DFT results

HSE06 hybrid DFT predicts that chlorine incorporated on the oxygen sublattice (Cl(O)) in antiperovskite Ca3SnO (Pm-3m) (1 in 7) (remark: doubtful: it includes the strain energy of another functional's geometry) has a substitution energy E_sub of 4.09 eV. vdW-DF predicts that CrRh2 (I4_1/amd) has a net magnetization of 0.49 μB per atom. HSE06 hybrid DFT predicts that the (001) surface plane of CoPd2 (I4/mmm) (5.5 Å film) (remark: doubtful: it includes the strain energy of another functional's geometry) has a surface energy per unit area of 1.16 J m-2. r2SCAN meta-GGA gives Hf4Ta3MoNb4 (I4mm) a density of 12.47 g/cm3, an average nearest-neighbor distance ⟨d_NN⟩ of 2.845 Å, an a-axis length of 4.709 Å, a unit-cell parameter c of 20.71 Å, an avg. distance from Ta to its 13 NNs of 3.043 Å and an avg. distance from Mo to its 13 NNs of 3.032 Å. r2SCAN meta-GGA gives fluorine incorporated on the carbon sublattice (F(C)) in Ti3C2As (P6_3/mmc) (1 in 16) a DOS near E_F (about ±0.4 eV) of 0.403 states/eV per atom. DFT (PBEsol) predicts that the (111) surface plane of Ti2Co6B (Fm-3m) (12.5 Å film) has a DOS near E_F (about ±0.2 eV) of 0.949 states/eV per atom, a spin polarisation near the Fermi level of -29.42 % and a largest local spin magnetic moment μ_spin of 0.710 μ_B. LAK gives a neutral tin vacancy defect (Vac(Sn)) (6-fold site) in Pt3Sn4 (R-3m) (28-atom cell) a DOS near E_F (about ±0.4 eV) of 0.328 states/eV per atom. r2SCAN+rVV10 gives neutral interstitial molybdenum (Mo(i)) in NbMo3S2Se6 (P3m1) (36-atom cell) a DOS near E_F (about ±0.4 eV) of 0.239 states/eV per atom. DFT (PBEsol) gives the (11-20) surface plane of MgPbF6 (R-3) (10.6 Å film) an ionization potential (IP) of 9.37 eV. r2SCAN meta-GGA predicts that the (100) surface plane of Co4Ni8Cu (C2/m) (3.9 Å film) has a surface energy per unit area of 2.62 J m-2. HSE06 hybrid DFT predicts that NaP (P212121) has an a-axis length of 5.595 Å, a cell length b of 6.025 Å, a unit-cell parameter c of 10.09 Å, a density of 2.108 g/cm3, an average nearest-neighbor distance ⟨d_NN⟩ of 2.554 Å and a closest atom–atom distance of 2.211 Å. Measurements on NaP (P212121) find a = 5.643, b = 6.038, c = 10.142 Å (diffraction, on the paper's own axes). SevenNet-0 (machine-learned potential) gives Sc3Co2Pd (P4/mmm) a bulk modulus K of 132 GPa. HSE06 hybrid DFT gives zinc incorporated on the tin sublattice (Zn(Sn)) in Ti3Sn (Pm-3m) (1 in 8) a substitution energy E_sub of 1.11 eV. r2SCAN meta-GGA gives fluorine incorporated on the oxygen sublattice (F(O)) (site 4 of 7) in Y3TaO7 (P-1) (1 in 28) a net μ_spin per cell of 1 μ_B and a largest local spin magnetic moment μ_spin of 0.185 μ_B. DFT (PBEsol) predicts that Cd substituting for Pd (next to 2 Al, 7 Pd and 4 Sc) in Sc2Pd5Al (Pbam) (1 in 20) has a substitution energy E_sub of 1.98 eV. HISS+SOC gives the (001) surface of Sr2VN3 (C2/c) (6.1 Å film) a CBM depth below vacuum of 1.45 eV.